Simulation summary

Measurements on Na2LiAlF6 (P21/c) find a volume of 10.63 Å³/atom (293 K, diffraction). PBE0 gives Na2LiAlF6 (Fm-3m, no. 225) a volume per atom of 10.7 Å³/atom.

r2SCAN+U gives CsBiCoO4 (P1, no. 1) a volume per atom of 21.0 Å³/atom.

r2SCAN meta-GGA predicts that MoMn2Ge5 (P-4n2) has a volume per atom of 15.5 Å³/atom.

r2SCAN meta-GGA predicts that Li2ZnO2 (I4/mmm, no. 139) (treated as non-magnetic) has a volume per atom of 10.3 Å³/atom.

r2SCAN meta-GGA predicts that NaBiCu2F8 (I422, no. 97) has a volume per atom of 12.8 Å³/atom.

r2SCAN meta-GGA gives Gd5NiPb3 (P63/mcm) a volume per atom of 27.8 Å³/atom.

When NiS (R3m) is measured, the volume is 13.96 Å³/atom (diffraction). r2SCAN+rVV10 predicts that NiS (nickel(II) sulfide) (Fm-3m, no. 225) has a volume per atom of 13.9 Å³/atom.

GGA-PBE gives CaLa2MgAl2 (Cmmm, no. 65) a volume per atom of 28.2 Å³/atom.